γ-TiAl [P4/mmm] (+3% biaxial strain in the (001) plane) was studied in PET-MAD-S 1.6 (machine-learned potential), where its lowest Γ-point phonon frequency excluding acoustic modes (imaginary reported as negative) equals 283.8 cm-1.

Al<sub>2</sub>Ge [#140] was studied in SCAN, where its DOS within ~0.2 eV of E<sub>F</sub> equals 0.377 states/eV per atom.

B1 ScS (+2.4% uniaxial strain parallel to [001]) was studied in DFT (PBEsol), where its DOS within ~0.2 eV of E<sub>F</sub> equals 0.521 states/eV per atom, its mean Fermi velocity ⟨v<sub>F</sub>⟩ equals 7.242 10⁵ m/s, its intraband plasma frequency ω<sub>p</sub> (isotropic average) equals 6.713 eV, its basal-plane Drude plasma energy ħω_p equals 6.798 eV, its Drude plasma energy ħω_p along the c axis equals 6.541 eV and its bulk resistivity × MFP, directional mean equals 8.519 10⁻¹⁶ Ω m².

GeSiC<sub>2</sub> [#187] was studied in r²SCAN+D3(BJ), where its conduction-band effective mass equals 0.45 m₀.

Within AM05, α-Sn is found to have a DOS within ~0.2 eV of E<sub>F</sub> of 0.066 states/eV per atom.

CaIn<sub>2</sub> [#194] was studied in r²SCAN+SOC, where its DOS within ~0.4 eV of E<sub>F</sub> equals 0.141 states/eV per atom.

When AlN (P63mc) is measured, the band gap is 6.2 eV (wurtzite, 298 K). Within GW (G0W0 from PBE), wurtzite AlN [P63mc] is found to have a computed minimum direct band gap of 5.775 eV.

Within r2SCAN meta-GGA, YScAl2N4 [P4mm] (remark: doubtful) is found to have a conduction-band effective mass of 0.28 m₀.

Within DFT (PBEsol), shandite-type Ni3Sn2S2 [R-3m] (-2.4% uniaxial strain along [0001]) is found to have a DOS within ~0.2 eV of E<sub>F</sub> of 0.472 states/eV per atom, an energy difference ΔE with respect to the unstrained lattice of 4.479 meV/atom and a uniaxial normal stress (compression negative) of -3.929 GPa.

Within DFT (PBEsol), CoRu<sub>3</sub>Al<sub>4</sub> [#229] is found to have a DOS within ~0.4 eV of E<sub>F</sub> of 0.674 states/eV per atom, a G<sub>Hill</sub> of 113.1 GPa, an isotropic Young's modulus in the Voigt–Reuss–Hill (VRH) scheme of 288.0 GPa, an ω<sub>max</sub>(Γ) of the simulation cell of 389.2 cm-1, an enthalpy of mixing ΔH<sub>mix</sub> from the Pm-3m end members RuAl and CoAl of 4.763 meV/atom and a ν<sub>H</sub> of 0.274.

Within DFT (PBEsol), Co<sub>2</sub>ZrSi<sub>2</sub> [#139] (at a pressure of 20 GPa) (remark: without LO-TO splitting) is found to have a highest optical phonon frequency at Γ of 594 cm-1.

L12 Ni<sub>3</sub>Ge (+1.6% uniaxial strain parallel to [111]) was studied in DFT (PBE), where its mean Fermi velocity ⟨v<sub>F</sub>⟩ equals 1.578 10⁵ m/s, its energy difference ΔE with respect to the unstrained lattice equals 2.265 meV/atom and its uniaxial normal stress (compression negative) equals 4.044 GPa.

InBPSb [#156] was studied in DFT-LDA, where its formation enthalpy equals 0.13 eV per atom.

B2 MgSc [#221] was studied in SevenNet-l3i5 (machine-learned potential), where its cell volume per atom equals 23.2 Å^3/atom.

Within r²SCAN+D3(BJ), 2H-SnS<sub>2</sub> (under biaxial strain of -1% in the (0001) plane) is found to have an energy difference ΔE with respect to the unstrained lattice of 2.650 meV/atom and an average in-plane stress (tensile positive) of -1.711 GPa.

Within DFT (PBEsol), SrCu<sub>2</sub>Ge<sub>2</sub> [#139] is found to have a DOS within ~0.2 eV of E<sub>F</sub> of 0.314 states/eV per atom, a G<sub>Hill</sub> of 45.27 GPa, an isotropic Young's modulus in the Voigt–Reuss–Hill (VRH) scheme of 114.7 GPa, an elastic tensor component C<sub>11</sub> of 163.6 GPa, an elastic tensor component C<sub>12</sub> of 24.57 GPa and an elastic tensor component C<sub>13</sub> of 55.96 GPa.

Ga<sub>3</sub>NP<sub>2</sub> [#44] was studied in DFT (PBEsol), where its formation enthalpy equals -0.35 eV per atom.

Within DFT (PBEsol), WMo<sub>3</sub> [#123] is found to have a product of resistivity and electron mean free path in the ab plane of 6.460 10⁻¹⁶ Ω m² and an out-of-plane (c-axis) ρλ product of 6.411 10⁻¹⁶ Ω m².

HfMoSi [P3m1] was studied in DFT (PBEsol) (remark: without LO-TO splitting), where its highest optical phonon frequency at Γ equals 426 cm-1.

NbTiCN [#156] was studied in DFT (PBE), where its computed band gap equals 0.00 eV.

As measured, GaAs (F-43m) has a volume of 22.59 Å³/atom (diffraction). Within DFT (PBE), GaAs is found to have a cell volume per atom of 23.7 Å^3/atom.

Within DFT (PBEsol), ScInN<sub>2</sub> [#129] (superlattice, 2/2 stacking) is found to have a volumetric mass density of 6.567 g/cc, an average nearest-neighbor distance ⟨d<sub>NN</sub>⟩ of 2.227 Å, a unit-cell parameter a of 3.225 Å, a c-axis length of 9.130 Å, a mean nearest-neighbour (NN) distance of scandium for a coordination number of 6 of 2.263 Å and a mean nearest-neighbour (NN) distance of indium for a coordination number of 6 of 2.299 Å.

Within DFT (PBEsol), Ga<sub>3</sub>Pt [#223] (same cell size and shape as Ti<sub>3</sub>Pt) is found to have a DOS within ~0.2 eV of E<sub>F</sub> of 0.390 states/eV per atom.

KNaTe [#129] was studied in DFT (PBEsol) (remark: without LO-TO splitting), where its highest optical phonon frequency at Γ equals 189 cm-1.

Measurements on unstrained KYS2 (R-3m) find a = 4.022, c = 21.884 Å (293 K, diffraction). KYS2 [R-3m] (+0.75% biaxial strain in the (0001) plane) was studied in DFT (PBEsol), where its unit-cell parameter a equals 4.021 Å, its c-axis length equals 21.60 Å, its volumetric mass density equals 3.164 g/cc, its average nearest-neighbor distance ⟨d<sub>NN</sub>⟩ equals 2.847 Å, its smallest first-neighbour distance of sulfur equals 2.743 Å and its longest S bond length in the first coordination shell equals 2.743 Å.

Rb [#139] was studied in rev-vdW-DF2, where its DOS within ~0.2 eV of E<sub>F</sub> equals 0.891 states/eV per atom, its mean Fermi velocity ⟨v<sub>F</sub>⟩ equals 7.236 10⁵ m/s and its total energy with respect to the body-centered cubic phase equals -0.78 meV/atom.

Within PET-OMAD-S (machine-learned potential), CaGe2 [P-3m1] is found to have a formation enthalpy of -0.51 eV per atom.

SnSi<sub>3</sub> [#156] was studied in r2SCAN meta-GGA, where its unit-cell parameter a equals 4.025 Å, its c-axis length equals 6.689 Å, its volumetric mass density equals 3.592 g/cc, its average nearest-neighbor distance ⟨d<sub>NN</sub>⟩ equals 2.421 Å, its smallest first-neighbour distance of tin equals 2.527 Å and its longest Sn bond length in the first coordination shell equals 2.607 Å.

Ta<sub>2</sub>Ag [#164] was studied in EAM (force field) (remark: doubtful: it relaxed to a cell whose proportions differ from the given one's by over 8%; without LO-TO splitting), where its highest optical phonon frequency at Γ equals 162 cm-1.

When Si (Fd-3m) is measured, the volume is 20.02 Å³/atom (diffraction). lonsdaleite Si was studied in GFN1-xTB (tight binding), where its cell volume per atom equals 22.0 Å^3/atom.

Within GFN1-xTB (tight binding), Ru (at a pressure of 3 GPa) is found to have a lowest Γ-point phonon frequency excluding acoustic modes (imaginary reported as negative) of 162.8 cm-1.

Within DFT (PBEsol), ZnCd3S4 [P-43m] is found to have a cell volume per atom of 23.3 Å^3/atom.